Within GW (G₀W₀@PBE), B3P2As in I-4m2, No. 119 is found to have a computed band-gap energy of 1.8 eV.

K2SnCl6 in Fm-3m (+2.4% uniaxial strain along [110]) was studied in HSE06, where its computed band-gap energy equals 3.6 eV.

Experimentally, unstrained Ta (Im-3m) has a band gap of 0 eV (a metal, no gap). Within PBE, β-Ta in P42/mnm (-0.5% biaxial strain in the (001) plane) is found to have a computed band-gap energy of 0.0 eV.

Experiment gives unstrained WS2 (P63/mmc) a band gap of 1.4 eV (bulk, indirect). WS2 in P6_3/mmc, No. 194 (+3.6% biaxial strain parallel to (0001)) was studied in MS2, where its computed band-gap energy equals 0.6 eV.

Within PBEsol0, GeSi2N4 in P21/m is found to have a computed band-gap energy of 5.8 eV.

Within r2SCAN, Mg2ZnHgSTe3 in Pmm2, No. 25 (-1% biaxial strain parallel to (001)) is found to have a computed band-gap energy of 1.0 eV.

Within LDA, SnGeO2 in P4/nmm (+1.6% biaxial strain in the (001) plane) is found to have a computed band-gap energy of 0.7 eV.

PtTi in P4/mmm, No. 123 was studied in PBE, where its computed band-gap energy equals 0.0 eV.

Within HSE03, TiIn3O6 in R3, No. 146 is found to have a computed band-gap energy of 0.0 eV.

Within PBE, Ga2NAs in P3m1 (+2% uniaxial strain along [11-20]) is found to have a computed band-gap energy of 0.0 eV.

Within PBEsol, Au4InGe in R3, No. 146 is found to have a computed band-gap energy of 0.0 eV.

WTiO4 in Cmmm, No. 65 (+1% [001] uniaxial strain) was studied in PW91, where its computed band-gap energy equals 0.0 eV.

Within PBE, MnTiAsBi in P3m1, No. 156 is found to have a computed band-gap energy of 0.0 eV.

Experimentally, unstrained Ta2O5 (phase not stated) has a band gap of 3.9 eV. Within HSE06@PBE, Ta2O5 in Cmmm, No. 65 (+4.5% [001] uniaxial strain) is found to have a computed band-gap energy of 3.7 eV.

Within r2SCANh, ordered Si0.625Ge0.375 in P-43m, No. 215 (-2.25% [110] uniaxial strain) is found to have a computed band-gap energy of 0.9 eV.

Within PBE, Mo2S2SeTe in P3m1, No. 156 is found to have a computed band-gap energy of 0.3 eV.

Within HSE06, In2GaScN4 in Pm (on the lattice of In2GaAlN4) is found to have a computed band-gap energy of 2.3 eV.

Within LDA, Sr2SnGeF8 in P4mm, No. 99 is found to have a computed band-gap energy of 3.6 eV.

Experimentally, Zr5Si3 (P63/mcm) has a band gap of 0 eV (a metal, no gap). Within LDA, Mn5Si3-type Zr5Si3 in P63/mcm is found to have a computed band-gap energy of 0.0 eV.

Within PBE, Ca2N in R-3m, No. 166 (pressurized to 1.5 GPa) is found to have a computed band-gap energy of 0.0 eV.

SnBr4 in P-43m, No. 215 was studied in LDA, where its computed band-gap energy equals 1.2 eV.

Within non-SCC DFTB+LJ (tight binding), 3R-MoS2 (+2.4% [11-20] uniaxial strain) is found to have a computed band-gap energy of 1.5 eV.

Within r2SCAN, a 2D form of Zn3CoBr8 is found to have a computed band-gap energy of 1.7 eV.

Experiment gives HfO2 (phase not stated) a band gap of 5.8 eV (approximate). t-HfO2 was studied in GW (G₀W₀@PBE), where its computed band-gap energy equals 6.4 eV.